Simulation summary

Crystal & Symmetry & Functional & Volume [Å³ per atom] & measured \\
\hline
Bi2O2Se & I4/mmm, #139 & PBEsol & 18.2 & volume = 18.49 Å³/atom (diffraction) \\